Computed values

kesterite Cu2ZnGeS4 (I-4), at 600 K | r²SCAN | median free path (heat carriers): 68 nm | median speed (heat carriers): 2.8 km/s | median lifetime (heat carriers): 22 ps
Sr6GeO8 (Fm-3m), electrons as charge carriers | HSE06+SOC | Seebeck coefficient at 900 K (doping 1e+18 per cm³): -522 μV/K | Seebeck coefficient at 900 K (doping 1e+19 per cm³): -326 μV/K | Seebeck coefficient at 900 K (doping 1e+20 per cm³): -147 μV/K
Sr2ZrO4 (Pbam), at 300 K | r²SCAN | lattice thermal conductivity: 6.6 W/(m K) | isotopically pure lattice thermal conductivity: 6.6 W/(m K) | lattice thermal conductivity in 100 nm grains: 4.6 W/(m K) | lattice thermal diffusivity: 2.9 mm²/s | isochoric heat capacity: 2.30 MJ/(m³ K) | heat capacity weighted anharmonic linewidth percent of frequency: 3.1
Zn2SnO4 (Cmmm) | r²SCAN | electronic permittivity: 4.32 | ionic permittivity: 15.6 | refractive index: 2.08 | birefringence: 0.051 | reflectance below the gap: 0.123 | electronic polarisability: 10.3 Å³ per formula unit [experiment: Zn2SnO4 (Fd-3m): electronic permittivity 4.13 (film, optical reflectance), refractive index 2]